Na2Ti3O7 (P21/m): theory against experiment

Volume
- calculated, BEEF-vdW: 12.49 Å³/atom
- calculated, revPBE+D3: 12.05 Å³/atom
- calculated, PBE+D3: 12.06 Å³/atom
- calculated, HSE06+D3: 11.64 Å³/atom
- calculated, r²SCAN: 12.06 Å³/atom
- calculated, SCAN: 11.96 Å³/atom
- calculated, GGA-PBEsol: 12.01 Å³/atom
- calculated, GGA-PBE: 12.42 Å³/atom
- calculated, PBE0: 12.05 Å³/atom
- calculated, HSE: 12.06 Å³/atom
- calculated, B3LYP: 12.33 Å³/atom
- calculated, DFT-LDA: 11.56 Å³/atom
- calculated, HSEsol: 11.78 Å³/atom
- calculated, r2SCAN+rVV10: 11.94 Å³/atom
- measured: 12.16 Å³/atom (diffraction)